Simulation summary

Within r²SCAN+rVV10, an ultrathin sheet of trigonal MoSSe (P3m1, No. 156) (3 monolayers) (remark: doubtful) is found to have an electron affinity of 3.9 eV.
Within r2SCAN meta-GGA, monoclinic In4AlP2As3 (Cm, No. 8) is found to have a lattice constant a of 21.84 Å, a lattice constant b of 4.189 Å, a lattice constant c of 5.931 Å, a density of 4.914 g/cm³, a mean distance to the nearest neighbour of 2.520 Å and a β of the conventional cell of 105.7 °.
A neutral Si vacancy in ScInSi2O7 (C2) (33-atom cell) was studied in GGA-PBE, where its mean outward shift of the defect site's first shell of neighbours equals 0.357 Å and its largest shift of a host atom equals 1.247 Å.
monoclinic HfPt2Se6 (C2/m, No. 12) was studied in PBE+D3(BJ), where its lowest optical phonon at the zone centre (negative if imaginary) equals -47.99 cm⁻¹.
In experiments on Sn2S3 (Pnma), the band gap is 1.1 eV (single crystal, XPS and inverse photoemission). Within GGA-PBEsol, ottemannite Sn2S3 is found to have a computed widest gap near the Fermi level of 0.403 eV and a computed gap between filled and empty levels of 0.403 eV.
A sheet of GeBiInTe4 (R3m) (1 layer) was studied in PET-OMAD-S (machine-learned potential) (remark: doubtful: it includes the strain energy of another functional's geometry), where its energy of formation equals -0.2 eV per atom.
monoclinic PtIrPd2Ge2Si2 (Pm, No. 6) was studied in GGA-PBE, where its density of states within about 0.4 eV of the Fermi level equals 0.250 states/eV per atom.
orthorhombic TiTa (100) (Cmmm, No. 65) (d_slab = 8.1 Å) was studied in GGA-PBE, where its work function equals 3.5 eV.
monoclinic Cd3Ga2O6 (Cm, No. 8) was studied in DFT-LDA, where its computed gap between filled and empty levels equals 0.000 eV.
Within r²SCAN+rVV10, O_i (q = 0) in rhombohedral Hf3Zr2N5 (R-3m, No. 166) (supercell size: 40 atoms) is found to have a density of states within about 0.4 eV of the Fermi level of 0.275 states/eV per atom.
Within HSE06@PBE, monoclinic AgGaSeTe (010) (Cc, No. 9) (d_slab = 4.3 Å) is found to have a computed band gap of 2.9 eV.
monoclinic KRbTa2O6 (C2/m, No. 12) was studied in GGA-PBEsol, where its energy of mixing from RbTaO3 and KTaO3 in the C2/m structure equals -2.103 meV/atom.